Calculated properties

| formula | space group | theory | volume [Å³/atom] | measured |
|---|---|---|---|---|
| AgPt$_3$Au$_2$ | C2, monoclinic | r²SCAN | 16.3 | - |
| CdHg$_2$Zn$_2$Te$_5$ | Imm2, orthorhombic | GGA-PBEsol | 31.7 | - |
| fcc Ir | Fm-3m, cubic | GGA-PBEsol | 14.1 | volume 14.15 Å³/atom (diffraction) |
| rhombohedral Bi$_2$Se$_3$ | - | MACE-MPA-0+D3(BJ) (machine-learned potential) | 28.3 | volume 28.38 Å³/atom (diffraction) |
| Ga2HfMoO8 | Cm | GGA-PBEsol | 12.6 | - |
| Tl$_2$TiF$_6$ | P-3m1, trigonal | SCAN | 15.9 | - |
| NbWS$_4$ | P1, triclinic | PBE+D3(BJ) | 17.7 | - |
| In2GaAs3 | P3m1 | SevenNet-l3i5 (machine-learned potential) | 27.7 | - |
| SnBiSbTe$_4$ | R3m, rhombohedral | DFT-LDA | 31.5 | - |
| spinel CdCr$_2$S$_4$ | - | PET-OMat-S (machine-learned potential) | 19.6 | volume 19.05 Å³/atom (diffraction) |
| V$_2$PAsS$_6$ | Cm, monoclinic | PBE+D3(BJ) | 19.3 | - |
| PtCdInZn | P4mm, tetragonal | GGA-PBEsol | 17.6 | - |
| ScB12 | Fm-3m | PET-MAD-S 1.6 (machine-learned potential) | 7.8 | volume 7.80 Å³/atom (diffraction) |
| SnSi$_3$ | P3m1, trigonal | GGA-PBE | 24.0 | - |
| Ga$_2$PN | P-4m2, tetragonal | CHGNet 0.3.0 (machine-learned potential) | 16.0 | - |
| cubic Rb$_2$SnI$_6$ | - | GGA-PBEsol | 41.8 | volume 43.36 Å³/atom (diffraction) |